Calculated properties

1. TiAlCo2 (P4/mmm): SevenNet-l3i5 (machine-learned potential) enthalpy of formation -0.60 eV per atom; vs measured: TiAlCo2 (Fm-3m): formation enthalpy = -220 kJ/mol (powder, 298 K, high-temperature direct synthesis calorimetry)
2. InGaAl2O6 (No. 8): DFT-r2SCAN hole effective mass (harmonic mean over directions) 1.102 m_0
3. W3VS8 (P-6m2): LDA (VWN) DOS within ~0.4 eV of EF 0.216 states/eV per atom, spin polarisation in the vicinity of the Fermi level -2.32 %, maximum site-projected spin moment 0.261 Bohr magnetons
4. GeSi13 (No. 8), under uniaxial strain of +0.8% in the [010] direction: GFN1-xTB (tight binding) electron effective mass m* 0.34 m_0